Simulation summary

(11-20) In2AlNP2 surface in P3m1, 5.8-Å-thick slab by GGA-PBEsol => CBM depth below vacuum 4.52 eV
LiNbO3 in C2/c, (001) surface, 19.6 Å film by DFT-LDA => CBM depth below vacuum 3.58 eV [experiment: LiNbO3 (R3c): electron affinity 1.5 eV]
MgO, (0001) film, about 11 Å thick by MS2 => CBM depth below vacuum 2.06 eV
(010) orthorhombic LaTaO4 surface, 22.5-Å-thick slab by GGA-PBE => CBM depth below vacuum 2.76 eV
rock-salt SnTe in Fm-3m, (001) surface, 6.3 Å film by HSE => CBM depth below vacuum 3.19 eV [experiment: SnTe (cubic, Fm-3m): electron affinity 4.5 eV (298 K)]
AgNO2 in Imm2, sheet, 3 layers by r2SCAN+D3(BJ) => CBM depth below vacuum 5.37 eV
(001) MgGeO3 surface in C2/m, 6.2-Å-thick slab by GGA-PBEsol => CBM depth below vacuum 4.05 eV
InAlPAs in R3m, (11-20) surface, 6.2 Å film by HSE => CBM depth below vacuum 4.57 eV
CuPt-ordered Ga2PAs in R3m, (11-20) surface, 7.8 Å film by DFT-LDA => CBM depth below vacuum 4.35 eV
(11-20) hexagonal CdTe surface, 9.3-Å-thick slab by RPBE+D3 => CBM depth below vacuum 3.70 eV [experiment: CdTe (F-43m): electron affinity 4.28 eV]
(010) beta-Ag2Te surface, 6.6-Å-thick slab by GGA-PBEsol => CBM depth below vacuum 4.36 eV
SnBiSbS4, sheet by GGA-PBEsol (remark: doubtful) => CBM depth below vacuum 5.27 eV
GaS in R3m, two-dimensional crystal, 3 layers thick by PBE+D3(BJ) => CBM depth below vacuum 3.92 eV
(100) SnGeO4 surface in Cmmm, 12.9-Å-thick slab by DFT-LDA => CBM depth below vacuum 7.51 eV
AuAlSe2 in Pmn21, two-dimensional crystal, 3 layers thick by HSE06@PBE (remark: doubtful) => CBM depth below vacuum 4.41 eV
Ca4SiGe in P4/mmm, (101) surface, 8.2 Å film by GGA-PBEsol => CBM depth below vacuum 2.10 eV
(10-11) hexagonal La2O2S surface, 9.3-Å-thick slab by GGA-PBEsol => CBM depth below vacuum 2.00 eV
(11-20) wurtzite MgTe surface, 13.7-Å-thick slab by GGA-PBEsol => CBM depth below vacuum 3.33 eV
(010) GaAlB2N4 surface in Cm, 4.2-Å-thick slab by GGA-PBEsol => CBM depth below vacuum 4.01 eV
(010) TlGaAlP3 surface in Imm2, 8.0-Å-thick slab by HSE06@PBE => CBM depth below vacuum 3.78 eV
In8Se5S3 in Cm, sheet, 2 layers by PBE+D3(BJ) (remark: doubtful) => CBM depth below vacuum 4.55 eV
(110) zinc-blende BP surface, 6.4-Å-thick slab by GGA-PBE => CBM depth below vacuum 5.13 eV
(0001) alpha-Ga2O3 surface, 9.1-Å-thick slab by PBE+D3(BJ) => CBM depth below vacuum 4.21 eV [experiment: Ga2O3 (β): electron affinity 4 eV (bulk)]
ZrO2, (010) film, about 8 Å thick, with Sn for the outermost Zr by GGA-PBEsol => CBM depth below vacuum 4.24 eV
(010) In3PAsSb surface in Cm, 6.5-Å-thick slab by GGA-PBEsol => CBM depth below vacuum 4.59 eV
AlGaSeS, two-dimensional crystal by GGA-PBE => CBM depth below vacuum 3.83 eV
(010) SiO2 surface in Cc, 13.2-Å-thick slab by GGA-PBE => CBM depth below vacuum 4.93 eV [experiment: SiO2 (amorphous): electron affinity 0.9 eV (298 K)]
Mo3Se2S4, two-dimensional crystal by vdW-DF2 => CBM depth below vacuum 4.37 eV
(11-20) rhombohedral perovskite BiAlO3 surface, 8.0-Å-thick slab by r²SCAN => CBM depth below vacuum 3.44 eV
As2Se3 in P21/c, two-dimensional crystal, 2 layers thick by HSE06@PBE => CBM depth below vacuum 3.73 eV
(010) In2Ga2AlP5 surface in Cm, 4.0-Å-thick slab by GGA-PBEsol => CBM depth below vacuum 3.76 eV
WS2 in P63/mmc, two-dimensional crystal, 2 layers thick by optB88-vdW => CBM depth below vacuum 4.17 eV [experiment: WS2 (R3m): electron affinity 3.62 eV (film, 1 layer, inverse photoemission with UPS)]